Q: What does rSCAN give for HfCrNO in R3m (remark: doubtful: it includes the strain energy of another functional's geometry)?
A: The formation energy is -1.69 eV per atom.

Q: What does rSCAN give for Pb₂ZrHfO₆ in #123?
A: The calculated smallest direct gap is 2.888 eV.

Q: What does PBEsol give for VFeSb in F-43m (on the lattice of NbFeSb)?
A: The shear modulus (Hill average) is 45.75 GPa, the Young's modulus (Hill average) is 121.5 GPa, the elastic constant C11 is 223.5 GPa, the elastic constant C12 is 64.72 GPa and the elastic constant C44 is 31.08 GPa.

Task: estimate the LDA result for half-Heusler HfPtGe.
Answer: formation energy -1.00 eV per atom

Task: estimate the PBE+SOC result for HfTiWN₃ in #156.
Answer: density of states within about 0.2 eV of the Fermi level 0.465 states/eV per atom

Task: estimate the BLYP result for VNbCP in R3m.
Answer: density of states within about 0.2 eV of the Fermi level 0.599 states/eV per atom and mean Fermi velocity 3.363 10⁵ m/s

In the lab, Bi (R-3m) shows a volume of 34.99 Å³/atom (4 K, diffraction).
Task: estimate the SCAN result for simple cubic elemental bismuth in #221.
Answer: volume 33.7 Å³ per atom

Q: What does PBE give for InGaAlSb₃ in #156 (biaxially strained by +0.5% in the (0001) plane)?
A: The volume is 32.5 Å³ per atom.

Task: estimate the PBEsol result for Pt₃Zn₃Sn₂ in #25 (+2% (010) biaxial strain, out-of-plane dimension fixed) (remark: doubtful).
Answer: energy relative to the unstrained cell 11.03 meV/atom

Task: estimate the PBEsol result for TaNb5As2P4 in Imm2 (+1% biaxial strain in the (001) plane, other dimensions held).
Answer: energy relative to the unstrained cell 4.535 meV/atom and mean in-plane stress, positive in tension 4.752 GPa

Q: What does PBE+U give for ErGd₂Ni in #62?
A: The volume is 26.5 Å³ per atom.

Task: estimate the PW91 result for NaLiNb₂O₆ in #146 (biaxially strained by +1% in the (0001) plane).
Answer: calculated band gap 3.10 eV

Task: estimate the GW (G₀W₀@PBE) result for ordered Sc₀.₅Ga₀.₅N in #156.
Answer: calculated smallest direct gap 2.840 eV

Q: What does PBE give for ordered Ga₀.₅Al₀.₅N in #8?
A: The volume is 11.2 Å³ per atom.

Task: estimate the HSE06 result for In₆P₅N in #157 (at the lattice parameters of In₆As₅N).
Answer: calculated smallest direct gap 0.333 eV

Q: What does MACE-MPA-0 (machine-learned potential) give for Fe6CoNi in P4/mmm?
A: The shear modulus (Hill average) is 87.44 GPa, the Young's modulus (Hill average) is 228.4 GPa, the elastic constant C11 is 342.9 GPa, the elastic constant C12 is 83.76 GPa, the elastic constant C13 is 162.7 GPa and the elastic constant C33 is 260.4 GPa.

In the lab, unstrained WO3 (P6/mmm) shows a volume of 14.99 Å³/atom (diffraction).
Q: What does PBEsol give for h-tungstia in #191 (-1.6% strain applied along the [0001] axis)?
A: The volume is 14.9 Å³ per atom.

Task: estimate the PBEsol result for NiAs-type nickel monotelluride in #194 (-1% strain applied along the [0001] axis) (remark: without LO-TO splitting).
Answer: highest zone-center phonon frequency 226 cm⁻¹

Task: estimate the PBE result for SrMgHfPbO₆ in #25.
Answer: mean electron effective mass 0.45 electron masses

Task: estimate the PBE result for ordered Sc₀.₅In₀.₅N in #123.
Answer: mean electron effective mass 0.12 electron masses

Task: estimate the r²SCAN result for Ga₅AlN₆ in #156 (biaxially strained by -1.2% in the (101̄0) plane).
Answer: static dielectric constant 9.4

Task: estimate the HSE06 result for ordered Sc₀.₅Al₀.₅N in #12.
Answer: calculated smallest direct gap 2.874 eV

Task: estimate the rev-vdW-DF2 result for Ge2BiGaTe5 in P3m1 (-4.5% biaxial strain in the (0001) plane, other dimensions held).
Answer: mean distance to the nearest neighbour 2.874 Å, shortest distance from Ga to its first shell of neighbours 2.730 Å and longest distance from Ga to its first shell of neighbours 3.012 Å

Task: estimate the PBE+D3 result for wurtzite InN in P63mc (+1.5% biaxial strain in the (0001) plane, other dimensions held).
Answer: energy relative to the unstrained cell 6.467 meV/atom and mean in-plane stress, positive in tension 4.167 GPa

Q: What does PBE+SOC give for a sheet of MoS2 (on the lattice of TaS2)?
A: The calculated band gap is 0.76 eV.

Q: What does PBE give for Tb₄CoAg in #216?
A: The lattice constant a is 13.35 Å.

Q: What does PBEsol give for Ru₂RhNiAl₄ in #166?
A: The density of states within about 0.2 eV of the Fermi level is 0.194 states/eV per atom.

Task: estimate the PBE result for BaSrHfPbO₆ in #25 (at the lattice parameters of BaSrHfTiO₆).
Answer: mean distance to the nearest neighbour 2.190 Å and mean distance from the Pb site to its 5 nearest neighbours 2.070 Å

Q: What does PBEsol give for SnGeSi2O8 in P3 (at 2 GPa)?
A: The volume is 17.2 Å³ per atom.

Task: estimate the r2SCAN+D3(BJ) result for Hf3ZrSe8 in C2/m (C2/m order).
Answer: lattice constant a 12.38 Å, lattice constant b 7.519 Å, lattice constant c 6.498 Å, density 6.911 g/cm³ and mean distance to the nearest neighbour 2.664 Å

Task: estimate the PBE result for Ni₂₁B₆Sn₂ in #225.
Answer: volume 10.2 Å³ per atom

Q: What does GFN1-xTB (tight binding) give for ordered Si₂.₅Ge₀.₅C₂ in #156 (at p = 4 GPa)?
A: The volume is 13.1 Å³ per atom.